{"formula": "HfO2", "sg": "Pca2_1, no. 29", "xc": "DFT-HSE06", "calculated electronic band gap [eV]": 6.08, "experiment": "HfO2 (monoclinic, P21/c): band gap = 6.0 eV (approximate)"}
{"formula": "BiVO4", "sg": "Pbcn, no. 60", "case": "temperature: 300", "xc": "Boltzmann equation in the hybrid HSE06", "HSE06-BTE ⟨κl⟩ at room temperature [W/m-K]": 1.20, "smallest eigenvalue of κ_lat (HSE06, phonon BTE, T = 300 K) [W/m-K]": 0.66, "max-to-min anisotropy ratio of the phonon thermal conductivity at room temperature from HSE06 BTE calculations": 2.38, "average frequency-normalised phonon broadening at room temperature at the HSE06 level [%]": 7.1, "fraction of the lattice thermal conductivity due to wave-like tunneling at room temperature with the HSE06 hybrid functional [%]": 47, "experiment": "BiVO4 (C2/c): thermal conductivity = 1.74 W/(m K) (polycrystal, 96% dense, 295 K, laser flash diffusivity with DSC heat capacity)"}
{"formula": "NaLiMgAlBTe5", "sg": "C222_1, no. 20", "xc": "B3LYP", "enthalpy of formation [eV per atom]": -0.72}
{"formula": "Ba2SrNi3O9", "sg": "R-3c", "case": "temperature: 600, bands: hse06, carriers: electrons, doping: 19", "xc": "r²SCAN's bands fitted to HSE06's (with spin-orbit coupling)", "E_CBM − E_VBM of the bands used (HSE06+SOC) [eV]": 1.91}